rhombohedral KNaI2 (R-3m, #166)
functional: DFT (PBEsol)
calculated smallest direct gap: 3.709 eV

rhombohedral SnGe (R-3m, #166), (0001) face, H-passivated thin film, t = 7.1 Å
functional: PBE+D3
calculated smallest direct gap: 0.155 eV

monoclinic GaAlO3 (C2/m, #12), (100) face, slab thickness = 5.8 Å
functional: HSE06@PBE
calculated smallest direct gap: 5.067 eV
experiment: GaAlO3 (alloy, R-3c): band gap = 6.45 eV (film, XPS energy-loss onset)

rhombohedral ZnSiN2 (zinc silicon nitride) (R3m, #160)
functional: HSE06@PBE
calculated smallest direct gap: 2.064 eV

rosiaite-type strontium metaantimonate
functional: DFT (r2SCAN)
calculated smallest direct gap: 3.557 eV

rhombohedral Cd5SeTe4 (R3m, #160), (010) face, slab thickness = 6.8 Å
functional: DFT (PBE)
calculated smallest direct gap: 1.721 eV
experiment: bulk Cd5SeTe4 (alloy, F-43m): band gap = 1.43 eV (photoluminescence)

tetragonal GaNbO4 (gallium niobate) (I-4m2, #119), (100) face, slab thickness = 5.7 Å
functional: HSE06@PBE
calculated smallest direct gap: 3.930 eV

alpha-gallium oxide, (0001) face, slab thickness = 9.0 Å
functional: HSE06@PBE
calculated smallest direct gap: 4.673 eV
experiment: bulk Ga2O3 (α (corundum), R-3c): smallest direct gap = 5.3 eV

cuprite (cuprous oxide), (111) face, slab thickness = 10.0 Å
functional: HSE03
calculated smallest direct gap: 1.583 eV
experiment: bulk Cu2O (cuprite, Pn-3m): band gap = 2.1 eV

4H-SnS2 (P63mc), sheet, 4 layers
functional: HSE06@PBE
calculated smallest direct gap: 2.317 eV
experiment: bulk SnS2 (CdI2 type (C6), P-3m1): smallest direct gap = 2.88 eV (direct transition, optical absorption)

CuPt-ordered InGaP2 (R3m, #160), (11-20) face, slab thickness = 4.0 Å
functional: HSE06@PBE
calculated smallest direct gap: 2.760 eV
experiment: bulk Ga0.5In0.5P (CuPt-ordered, R3m): band gap = 1.85 eV (298 K, ordered alloy, smallest gap observed)

rhombohedral CdSnTe2 (R-3m, #166), (11-20) face, slab thickness = 4.4 Å
functional: DFT (PBE)
calculated smallest direct gap: 1.321 eV